Simulation summary

With PBEsol, we obtain for Ruddlesden-Popper Ba2HfO4 ((001) film at +2% biaxial strain, space group P42/ncm, the ideal Ruddlesden-Popper cell's axes a ≤ b) (remark: not checked against measurements; functionals give different space groups) a unit cell parameter a of 4.232 Å, a cell length b of 4.232 Å, a lattice parameter c of 13.151 Å, a volume per f.u. of 117.77 Å³ and an average bond angle at the anions bridging octahedra of 176.9 degrees. When Al3Sc (Pm-3m) is measured, a = 4.104 Å (cubic). Calculations on L12 Al3Sc (space group No. 221) with r²SCAN yield a unit-cell parameter a of 4.0866 Å. Calculations on Gd-substituted Al0.75Sc0.25N in the layered hexagonal phase, kept flat, with Gd at 4.17% cation-site occupancy (fully relaxed Al34Sc12Gd2N48 supercell, one special quasi-random structure) with LDA (remark: not checked against measurements) yield an a lattice parameter of 3.402 Å and a lattice constant c of 4.268 Å. With LDA, we obtain for polar orthorhombic (Pca21) Hf0.25Zr0.75O2 with Y on 12.5% of the cation sites and compensating vacancies on 3.12% of the O sites (fully relaxed Zr21Hf7Y4O62 supercell, one special quasi-random structure) (remark: not checked against measurements; a more distorted form of the stress-free polar phase is lower) an a lattice parameter of 5.195 Å, a b-axis length of 5.061 Å and a lattice constant c of 5.076 Å. With r²SCAN, we obtain for In-substituted GaN in the layered hexagonal phase, kept flat, with In at 33.3% cation-site occupancy (epitaxially strained to the (0001) plane of the wurtzite phase at -3% biaxial strain, single Ga32In16N48 SQS) (remark: not checked against measurements) an a lattice parameter of 3.204 Å and a lattice constant c of 6.119 Å. Calculations on cubic Li2 Pd1 Sb1 (space group No. 216) with RPBE yield a unit-cell parameter a of 6.454 Å. Calculations on zinc blende Ga0.75Sc0.25N doped with 12.5% Lu on the cation sites (fully relaxed Ga30Sc12Lu6N48 supercell, one special quasi-random structure) with r²SCAN (remark: not checked against measurements) yield an a lattice parameter of 4.668 Å. With r2SCAN+rVV10, we obtain for Zr-doped rutile TiO2 (4 Zr replacing Ti in 8 formula units) (Cm (No. 8), one SQS, σij = 0, ideal rutile frame with a ≤ b) (remark: not checked against measurements; its symmetry isn't settled) a unit cell parameter a of 4.726 Å, a cell length b of 4.726 Å, a lattice parameter c of 3.112 Å, a volume per f.u. of 34.76 Å³ and a largest absolute difference between a cell angle and 90° of 0.6 degrees. Calculations on ZB GaN containing 8.33% magnesium and 8.33% hafnium (cation basis) (fully relaxed Ga40Mg4Hf4N48 supercell, one special quasi-random structure) with r²SCAN (remark: not checked against measurements) yield an a lattice parameter of 4.553 Å. Calculations on wurtzite GaN with In on 8.33% of the cation sites ((0001) film at +1% biaxial strain, one quasi-random Ga44In4N48 cell) with PBEsol (remark: not checked against measurements) yield an a lattice parameter of 3.244 Å and a lattice constant c of 5.202 Å. With LDA, we obtain for La,Si-codoped polar orthorhombic (Pca2_1) HfO2 with La on 6.25% and Si on 3.12% of the cation sites and compensating vacancies on 1.56% of the O sites (fully relaxed Hf29La2SiO63 supercell, one special quasi-random structure) (remark: not checked against measurements; a more distorted form of the stress-free polar phase is lower) an a lattice parameter of 5.212 Å, a b-axis length of 5.019 Å and a lattice constant c of 5.042 Å. Calculations on polar orthorhombic (Pca21) Hf0.5Zr0.5O2 with Lu on 6.25% of the cation sites and compensating vacancies on 1.56% of the O sites ((001) film, +2% epitaxial strain, one Hf15Zr15Lu2O63 SQS supercell) with PBEsol (remark: not checked against measurements) yield an a lattice parameter of 5.353 Å, a b-axis length of 5.146 Å and a lattice constant c of 5.018 Å. Calculations on La-doped wurtzite GaN with La on 33.3% of cation sites ((0001) film, -2% epitaxial strain, one Ga32La16N48 SQS supercell) with LDA (remark: not checked against measurements) yield an a lattice parameter of 3.327 Å and a lattice constant c of 5.566 Å. In the lab, Ba (Im-3m) shows a = 5.019 Å (bcc, 293 K). Calculations on cubic Ba (space group No. 229) with r²SCAN (remark: the structure isn't fully relaxed) yield a unit-cell parameter a of 5.070 Å. In experiments on Au2 Lu1 (I4/mmm), a = 3.623, c = 8.875 Å (MoSi2 type). With PBEsol, we obtain for tetragonal Au2 Lu1 (space group No. 139) a unit-cell parameter a of 3.615 Å and a lattice parameter c of 8.847 Å. With LDA, we obtain for La-substituted GaN in the layered hexagonal phase, kept flat, with La at 16.7% cation-site occupancy (epitaxially strained to the (0001) plane of the wurtzite phase at +2% biaxial strain, single Ga40La8N48 SQS) (remark: not checked against measurements) an a lattice parameter of 3.351 Å and a lattice constant c of 5.127 Å. With r2SCAN+rVV10, we obtain for Zn and Si co-doped wurtzite GaN (25% and 25% of cation sites, respectively) (fully relaxed Ga24Zn12Si12N48 supercell, one special quasi-random structure) (remark: not checked against measurements) an a lattice parameter of 3.133 Å and a lattice constant c of 5.099 Å. With r2SCAN+rVV10, we obtain for polar orthorhombic (Pca21) HfO2 with Ti on 9.38% of the cation sites (fully relaxed Hf29Ti3O64 supercell, one special quasi-random structure) (remark: not checked against measurements) an a lattice parameter of 5.224 Å, a b-axis length of 4.989 Å and a lattice constant c of 5.025 Å. With HSE06, we obtain for Ca and Zr co-doped wurtzite GaN (12.5% and 12.5% of cation sites, respectively) (fully relaxed Ga36Ca6Zr6N48 supercell, one special quasi-random structure) (remark: not checked against measurements) an a lattice parameter of 3.323 Å and a lattice constant c of 5.257 Å. With r2SCAN+rVV10, we obtain for B1-phase GaN with Ge occupying 18.8% of the cation sites and 6.25% of the cation sites vacant for charge compensation (fully relaxed Ga36Ge9N48 supercell, one special quasi-random structure) (remark: not checked against measurements) an a lattice parameter of 4.201 Å. Calculations on rock-salt Al0.75Sc0.25N doped with 4.17 at.% B (cation basis) (fully relaxed Al34Sc12B2N48 supercell, one special quasi-random structure) with PBEsol (remark: not checked against measurements) yield an a lattice parameter of 4.176 Å. With r2SCAN+rVV10, we obtain for polar orthorhombic (Pca21) HfO2 with La on 3.12% of the cation sites and F on 1.56% of the anion sites (stress-free, one quasi-random Hf31LaO63F cell) (remark: not checked against measurements) an a lattice parameter of 5.245 Å, a b-axis length of 5.044 Å and a lattice constant c of 5.067 Å. With HSE06, we obtain for polar orthorhombic (Pca21) HfO2 with N on 6.25% of the anion sites and compensating vacancies on 3.12% of the O sites (Hf32O58N4 cell at its equilibrium lattice parameters) (remark: not checked against measurements) an a lattice parameter of 5.207 Å, a b-axis length of 5.056 Å and a lattice constant c of 5.076 Å. With r2SCAN+rVV10, we obtain for Gd-substituted Ga0.75Sc0.25N in the layered hexagonal phase, kept flat, with Gd at 2.08% cation-site occupancy (fully relaxed Ga35Sc12GdN48 supercell, one special quasi-random structure) (remark: not checked against measurements) an a lattice parameter of 3.431 Å and a lattice constant c of 4.578 Å. Calculations on orthorhombic Bi2 Pt1 (space group No. 61) (c > b > a) with r²SCAN (remark: without dispersion, so weakly bound layers or chains may lie too far apart) yield a unit-cell parameter a of 6.797 Å, a b-axis length of 6.873 Å and a lattice parameter c of 13.507 Å. With PBEsol, we obtain for rutile-type TiO2 with 1 P on the Ti sublattice and 1 N on the O sublattice per 8-formula-unit cell (space group P1, lowest-energy configuration sampled, fully relaxed at zero pressure, a ≤ b in the parent rutile frame) (remark: not checked against measurements) a unit cell parameter a of 4.593 Å, a cell length b of 4.673 Å, a lattice parameter c of 2.923 Å, a volume per f.u. of 31.34 Å³ and a largest absolute difference between a cell angle and 90° of 1.8 degrees. Calculations on Zr-doped rutile TiO2 (5 Zr replacing Ti in 8 formula units) (one special quasirandom structure, stress-free, Imm2 symmetry, parent rutile axes with a ≤ b) with PBEsol (remark: not checked against measurements) yield a unit cell parameter a of 4.774 Å, a cell length b of 4.774 Å, a lattice parameter c of 3.129 Å, a volume per f.u. of 35.65 Å³ and a largest absolute difference between a cell angle and 90° of 0.6 degrees. With PBEsol, we obtain for hexagonal C1 Si1 (space group No. 186) (4H-type stacking) a unit-cell parameter a of 3.080 Å and a lattice parameter c of 10.082 Å. Calculations on In and La co-doped wurtzite AlN (12.5% and 12.5% of cation sites, respectively) (fully relaxed Al36In6La6N48 supercell, one special quasi-random structure) with HSE06 (remark: not checked against measurements) yield an a lattice parameter of 3.263 Å and a lattice constant c of 5.208 Å. Calculations on ZB AlN containing 16.7% zinc and 16.7% titanium (cation basis) (fully relaxed Al32Zn8Ti8N48 supercell, one special quasi-random structure) with r²SCAN (remark: not checked against measurements) yield an a lattice parameter of 4.442 Å. With r²SCAN, we obtain for In-substituted AlN in the layered hexagonal phase, kept flat, with In at 4.17% cation-site occupancy (fully relaxed Al46In2N48 supercell, one special quasi-random structure) (remark: not checked against measurements) an a lattice parameter of 3.309 Å and a lattice constant c of 4.191 Å. Measurements on Ni1 Si1 (Pnma) find a = 5.178, b = 3.331 Å (orthorhombic Pnma, Pnma setting, powder XRD, on the paper's own axes). With RPBE, we obtain for orthorhombic Ni1 Si1 (space group No. 62) (isostructural with MnP, with b the shortest axis and c the longest) a unit-cell parameter a of 5.215 Å, a b-axis length of 3.373 Å and a lattice parameter c of 5.667 Å.